According to PBEsol, Nb1 S5 Se3 Sn3 (Cm) (at 0.5 GPa) has an electronic density of states near the Fermi level (within about 0.4 eV) of 0.299 states/eV per atom. At the SevenNet-0 (machine-learned potential) level, Al2 As1 In3 Sb4 (Imm2) shows a bulk modulus K of 44 GPa. According to DD-PBE0, As2 O8 Pb1 Ti1 (C2/m) has a calculated smallest valence-to-conduction band gap at the same k-point of 4.686 eV and a median energy of optical excitations of 9.385 eV. According to MACE-MPA-0 (machine-learned potential), CsAlCl2Br2 (R3m) (remark: without LO-TO splitting) has a highest phonon wavenumber at q = 0 (without LO–TO splitting) of 484 cm-1. At the r2SCAN level, intermetallic ZrNi2Al5 (I4/mmm) shows an electronic density of states near the Fermi level (within about 0.2 eV) of 0.295 states/eV per atom. At the SCAN level, V2Cr2C3 (vanadium chromium carbide) (C2/m) shows an electronic density of states near the Fermi level (within about 0.2 eV) of 0.628 states/eV per atom. In experiments on Ge (Fd-3m), the Poisson's ratio is 0.28, the Knoop hardness is 7.65 GPa, the longitudinal speed of sound is 5400 m/s, or 5.4 km/s and the transverse speed of sound is 3.18 km/s (298 K, quasi-isotropic). According to r2SCAN, 4H-Ge has an elastic constant C33 of 178.5 GPa, an elastic constant C44 of 46.64 GPa, a Hill-averaged Poisson ratio of 0.211, a Vickers hardness (empirical model) of 8.260 GPa, a longitudinal acoustic velocity (polycrystalline average) of 5.317 km s⁻¹ and an isotropic aggregate VS of 3.219 km s⁻¹. Measurements on unstrained Mn3Ge (phase not stated) find a band gap of 0 eV (a metal, no gap). According to HSE06, Mn3Ge (Pm-3n) (on the lattice of Mo3Ge) has a calculated Eg of 0.0 eV. According to r2SCAN, NaNbO2 (sodium niobium oxide) (P-6m2) has an electron effective mass of 0.99 m₀. At the GW (G0W0 from HSE06) level, MgRh2S4 (magnesium rhodium sulfide) (Fd-3m) (with the lattice vectors of MnRh2S4) shows a calculated Eg of 2.0 eV. According to MVS, intermetallic Nb3WFe2 (P4/mmm) (spin-paired calculation) has a calculated Eg of 0.0 eV. At the PBEsol level, NiCo2Cu2Al (Imm2) shows an electronic density of states near the Fermi level (within about 0.2 eV) of 0.910 states/eV per atom, a spin polarisation near the Fermi level of -49.17 % and a maximum site-projected spin moment of 1.390 μ_B. At the PBEsol level, intermetallic Ti2TaMn3 (P4/mmm) shows a unit cell dimension a of 2.974 angstrom, a c lattice constant of 8.888 angstrom, a D_calc of 9.326 g/cc and an average distance from each atom to its closest neighbor of 2.567 angstrom. At the HSE06 level, Cu4 La4 O4 S1 Se3 (P4mm) (+1.6% uniaxial strain parallel to [110]) shows an electron effective mass of 0.47 m₀. At the PET-OMat-S (machine-learned potential) level, intermetallic SrAuCu4 (P-6m2) (remark: without LO-TO splitting) shows a highest phonon wavenumber at q = 0 (without LO–TO splitting) of 219 cm-1. According to PBE0, YNaO2 (yttrium sodium oxide) (P63/mmc) (with the lattice vectors of YAgO2) has a calculated smallest valence-to-conduction band gap at the same k-point of 4.180 eV.